formula & space group & case & method & remark & theoretical bandgap energy [eV] & observed \\
\hline
Ga$_2$GeSiO$_7$ & Cm, No. 8 & - & PBEsol & - & 3.06 & - \\
MgSnO$_2$ (010) & P2$_1$/m, No. 11 & 3.6-Å-thick slab & PBEsol & - & 1.76 & - \\
rock salt SnTe (001) & Fm-3m, No. 225 & 15.7-Å-thick slab & PBEsol & doubtful: the k-points may have missed a band edge, or a crossing of bands & 0.25 & bulk SnTe (Fm-3m): band gap = 0.2 eV \\
PtSi & - & (010) slab, around 7 Å in thickness & PBEsol & - & 0.00 & - \\
PNbO$_4$ & Pna2$_1$, No. 33 & - & PBE & - & 2.25 & - \\
GdLi & Pm-3m & - & PW91 & - & 0.00 & - \\
InGaAlAs$_3$ & - & (10-10) slab, around 7 Å in thickness, indices relative to the ordered structure's axes, outermost As exchanged for Sb & PBEsol+D3(BJ) & - & 0.15 & - \\
SnGeSSe & Pmc21 & - & HSE06@PBE & - & 1.09 & - \\
Rh$_2$S$_3$ (0001) & R-3c, No. 167 & 7.9-Å-thick slab & HSEsol & - & 0.77 & bulk Rh2S3 (Pbcn): band gap = 0.8 eV (300 K, thermal activation) \\
Cd$_2$P$_3$Cl & C2/c, No. 15 & - & PBE & - & 1.13 & band gap = 1.87 eV (powder) \\
CaPbMg4S6O24 & P-3 & - & HSE06 & - & 6.57 & - \\
Al2Cu & C2/m & (100) surface, 20.1 Å film & LDA & - & 0.00 & bulk Al2Cu (Al2Cu type, I4/mcm): band gap = 0 eV (a metal, no gap) \\